When the (111) face of orthorhombic IrSiTe (Fdd2) is calculated with r²SCAN+rVV10 (remark: may be polar), the surface energy per unit area is 1.34 J m⁻².
We ran HSEsol on V2O5 (P4/n) and found that its V/N is 12.8 Å³/atom. In experiments on V2O5 (Pmmn), the volume is 12.91 Å³/atom (diffraction).
When rhombohedral LuRhO3 (R3c) is calculated with r2SCAN meta-GGA, the calculated direct gap E_g^dir is 1.45 eV. In experiments on LuRhO3 (perovskite, Pnma), the band gap is 2.2 eV (approximate value).
We ran r2SCAN meta-GGA on a neutral O vacancy defect in monoclinic NaAc2SbO6 (P21/c) and found that its net moment change per monovacancy (ΔM_vac) is 0.00 μ_B.
We ran GW (G0W0 from r²SCAN) on scheelite-type HfSiO4 (I41/a) and found that its calculated VBM–CBM gap is 7.55 eV. In experiments on HfSiO4 (amorphous), the band gap is 6.0 eV.
We ran GW (G0W0 from r²SCAN) on trigonal MgPdBr6 (P-31c) (start: r²SCAN) and found that its calculated VBM–CBM gap is 2.60 eV.
When orthorhombic MnTa3S6 (Cmc21) is calculated with r²SCAN+rVV10, the magnetic moment per atom is 0.00 μ_B/atom.
We ran DFT (PBEsol) on hexagonal W2Co3Ge (P63/mmc) and found that its density is 14.11 g/cm^3, its energy above the convex hull of competing phases is 3 meV/atom and its density of states at the Fermi level is 1.17 per eV per atom.